Computed values

With GGA-PBEsol, we obtain for Cu4Zn2Si2Se5S3 (P1) (+2.25% shear strain between [001] and [100]) a calculated band gap of 0.83 eV.

Calculations on In3Al3P2Sb4 (No. 156) with PET-OMAD-S (machine-learned potential) yield a lowest optical phonon at the zone centre (negative if imaginary) of 27.46 cm⁻¹.

With WC, we obtain for SrIn2Se4 (No. 97) an elastic Debye temperature of 200.6 K.

With GGA-PBEsol, we obtain for Mg6SSe2Te3 (No. 6) ((100)-plane biaxial strain: -2.4%) a lowest optical phonon at the zone centre (negative if imaginary) of 32.11 cm⁻¹, a mean electronic relative permittivity of 5.260 and a long-wavelength refractive index (mean over directions) of 2.293.

Calculations on FeGa2Se4 (No. 111) with MACE-MPA-0 (machine-learned potential) (remark: not the ground state; without LO-TO splitting) yield a top optical phonon of 236 cm-1.

With r2SCAN+D3(BJ), we obtain for Cs2CaCl4 (No. 139) a volume of 35.1 Å³/atom.

With HSE, we obtain for Mg8Sn3Ge (No. 221) a calculated band gap of 0.36 eV.

With r²SCAN, we obtain for SrZrN2 (No. 166) a density of 5.875 g/cm³, a mean distance to the nearest neighbour of 2.370 Å, a lattice constant a of 3.376 Å, a lattice constant c of 17.77 Å and a mean distance from the Zr site to its 6 nearest neighbours of 2.281 Å. As measured, it has a = 3.373, c = 17.676 Å (powder X-ray diffraction).

With PET-MAD-S 1.6 (machine-learned potential), we obtain for TiTaMnNi (No. 216) (ε_biax = +1% in the (001) plane, all other strains zero) a lowest optical phonon at the zone centre (negative if imaginary) of 85.73 cm⁻¹.

With mBJ, we obtain for Al3BSb3As (Amm2) a calculated band gap of 0.70 eV.

Calculations on Sc3BiSe4Te2 (No. 8) with vdW-DF2 yield a hole mass (harmonic mean over directions) of 0.655 m_e.

With r²SCAN, we obtain for LaGeNO2 (No. 74) an energy of formation of -2.00 eV/atom.